First-principles data

rhombohedral K2CaC2O6 (R-3m, #166) / HSE06, Reuss's bound, as under hydrostatic pressure / bulk modulus: 41 GPa [experimental value: bulk modulus 46.9 GPa (single crystal, 295 K, single-crystal and powder synchrotron XRD in a diamond anvil cell)]
tetragonal MgF2 / rVV10 / bulk modulus: 99 GPa [experimental value: bulk modulus 101.9 GPa (adiabatic)]
Os (P63/mmc) / revPBE / bulk modulus: 390 GPa [experimental value: bulk modulus 380 GPa (hcp)]
wurtzite AlN (P6_3mc, #186) / optB86b-vdW / bulk modulus: 198 GPa [experimental value: bulk modulus 210 GPa (wurtzite, 300 K, adiabatic, derived from single-crystal stiffnesses)]
LiN3 (C2/m) / r²SCAN+D4 / bulk modulus: 42 GPa [experimental value: bulk modulus 19.1 GPa (equation of state)]
orthorhombic Cu2Y (Imma, #74) / GGA-PBEsol / bulk modulus: 94 GPa
hexagonal MnCsBr3 (P6_3/mmc, #194) / r²SCAN / bulk modulus: 15 GPa
YCrO4 (I41/amd) / r²SCANh / bulk modulus: 140 GPa [experimental value: bulk modulus 136 GPa (zircon, powder, 300 K, high-pressure XRD)]